Formula & Symmetry & System & Theory & Remark & Result & measured \\
\hline
La4ZnPdN4 & Cmmm & - & r²SCAN & - & density of states N(E) averaged over approximately EF ± 0.2 eV 0.389 states/eV per atom & - \\
SrRaSTe & P2_1/m & Pm chemical order, 50% hetero-pairs & PET-MAD-S 1.6 (machine-learned potential) & - & V/N 36 Å³ per atom & - \\
Cr2Y2B3 & C2/m & - & PBEsol & - & lowest zone-centre optic mode frequency (negative when imaginary) 125.8 cm⁻¹ & - \\
Zn2Pt2Co2ZrHf & P-4m2 & lattice parameters set to HfZrCo2Ni2Zn2 values & PBEsol & - & avg. NN distance rNN 2.583 Å; average of the 8 shortest interatomic distances from the Pt site 2.586 Å & - \\
C2H2N2Se & Pnma & - & B3PW91 & - & computed energy band gap 3.0 eV & - \\
CuInTe2 & I-42d & +2% biaxial strain in the (001) plane & r²SCAN0 & - & computed Eg (direct) 1.750 eV & unstrained CuInTe2 (I-42d): band gap 1.06 eV \\
InAsO4 & C2221 & - & PBEsol & doubtful: it relaxed to a cell whose proportions differ from the given one's by over 8% & computed energy band gap 2.3 eV & - \\
NbVO5 & P4/nmm & - & mTASK & - & computed energy band gap 2.6 eV & - \\
CdPbSe2 & Pmmn & - & sX-LDA & - & computed energy band gap 0.6 eV & - \\
Al2Fe6N & P4/mmm & - & LDA & doubtful: it includes the strain energy of another functional's geometry & enthalpy of formation -0.4 eV/atom & - \\
Ga2InB2P5 & R3m & - & MACE-MPA-0 (machine-learned potential) & - & elastic constant C44 32.72 GPa; isotropic Poisson ratio (VRH) 0.319; estimated Vickers hardness (empirical correlation) 5.263 GPa; polycrystalline P-wave velocity 5.735 km/s; transverse elastic wave velocity in the polycrystal 2.959 km/s; θD from the mean sound velocity 376.6 K & - \\
Au6PbBi & Pmm2 & - & PET-MAD-S 1.6 (machine-learned potential) & doubtful: it relaxed to a cell whose proportions differ from the given one's by over 8% & bulk modulus K 87 GPa & - \\
In2F3 & C2/m & -0.75% isotropic strain within the (001) plane & SevenNet-l3i5 (machine-learned potential) & - & energy difference ΔE with respect to the unstrained lattice 0.360 meV/atom; half-trace of the in-plane stress tensor (compression negative) -0.400 GPa & - \\
VGe2 & P6222 & -2% biaxial strain in the (0001) plane & r²SCAN & - & ε⊥ (normal to the (0001) plane) 0.763 % & - \\
Al5AgIrY & C2/m & uniaxial strain ∥ [010]: +2% & PBEsol & - & density of states N(E) averaged over approximately EF ± 0.4 eV 0.346 states/eV per atom; energy difference ΔE with respect to the unstrained lattice 2.637 meV/atom; stress along the uniaxial loading direction (positive for tension) 2.248 GPa & - \\
Si4CSn3 & Pmm2 & - & PBEsol & - & V/N 22 Å³ per atom & - \\